Computed values

At the DFT (r2SCAN) level, Cu10Mn2Fe3Sn5S20 (I222, orthorhombic) shows a field gradient Vzz (Mn) of 0.90 ×10²¹ V/m², a field gradient's asymmetry (Mn) of 0.22, a quadrupole coupling size (Mn) of 7.22 MHz and a highest NQR line (Mn) of 2.14 MHz.
According to DFT (r2SCAN), AgPd5Se8 (F-43m, cubic) has a reflectance (450 nm) of 55 %, a reflectance (550 nm) of 54 %, a reflectance (633 nm) of 52 % and a reflectance (650 nm) of 52 %.
At the DFT (r2SCAN) level, WFeB (P-62m) shows a largest spin moment within a sphere of 1.81 μB. When WFeB (Pnma) is measured, the ordered moment is 0.8 μB (for Fe, 8 K, neutron powder diffraction).
According to r2SCAN with spin–orbit coupling, MgHfCo2 (Fm-3m) has a magnetic anisotropy constant of 4.81 MJ/m³ and a magnetic anisotropy energy of 0.88 meV per magnetic atom.